Computed values

[PET-OMat-S (machine-learned potential)] hexagonal manganese iron arsenide MnFeAs [P-62m]: volume = 13.1 Å³ per atom; vs lab value: volume = 13.38 Å³/atom (diffraction)
[GGA-PBE] orthorhombic intermetallic W₂Co₂CuAl₃ [Pmmm], (100) plane strained biaxially by +1.5%, remaining dimensions unchanged: mean distance to the nearest neighbour = 2.590 Å, shortest distance from W to its first shell of neighbours = 2.574 Å, longest distance from W to its first shell of neighbours = 2.802 Å
[r²SCAN] orthorhombic BrCsGeI₂ [Pmmm]: hole mass (harmonic mean over directions) = 0.325 m_e
[GGA-PBEsol] trigonal Al₂AsSb [P3m1]: lattice constant a = 4.172 Å, lattice constant c = 6.880 Å, density = 4.013 g/cm³, mean distance to the nearest neighbour = 2.519 Å
[GGA-PBE] wurtzite zinc sulfide [P6₃mc], -2% equibiaxial strain in (0001): strain normal to the (0001) plane = 1.175 %
[HSE06@PBE] beta-indium monoselenide, +1% equibiaxial strain in (0001): theoretical smallest direct gap = 0.795 eV; vs lab value: unstrained InSe (P63/mmc): band gap = 1.34 eV (12 K, photoluminescence)
[rigid-ion Morse (force field)] tetragonal zirconium silicate [I4₁/amd], +3% equibiaxial strain in (100): energy relative to the unstrained cell = 30.51 meV/atom, mean in-plane stress, positive in tension = 13.51 GPa
[SevenNet-l3i5+D3(BJ) (machine-learned potential)] monoclinic hafnium tin sulfide HfSnS₄ [P2/m], +1.5% equibiaxial strain in (100): lowest optical phonon at the zone centre (negative if imaginary) = 65.55 cm⁻¹
[DFT-LDA] chalcopyrite silver gallium sulfide, +2% equibiaxial strain in (001): theoretical smallest direct gap = 0.820 eV; vs lab value: unstrained AgGaS2 (chalcopyrite, I-42d): band gap = 2.73 eV (300 K)
[GFN1-xTB (tight binding)] trigonal As₂Ga₄PSb [P3m1]: elastic constant C44 = 21.65 GPa, Poisson's ratio (Hill average) = 0.322, Vickers hardness (empirical estimate) = 3.594 GPa, longitudinal speed of sound in a polycrystal = 4.312 km/s, transverse speed of sound in a polycrystal = 2.212 km/s, elastic Debye temperature = 252.9 K
[r²SCAN] tin monoxide, freestanding sheet, strained +2.4% along both in-plane axes: energy relative to the unstrained cell = 10.62 meV/atom, mean in-plane stress, positive in tension = 1.883 N/m
[HSE] Si2N2O [Cmc21]: theoretical band gap = 6.44 eV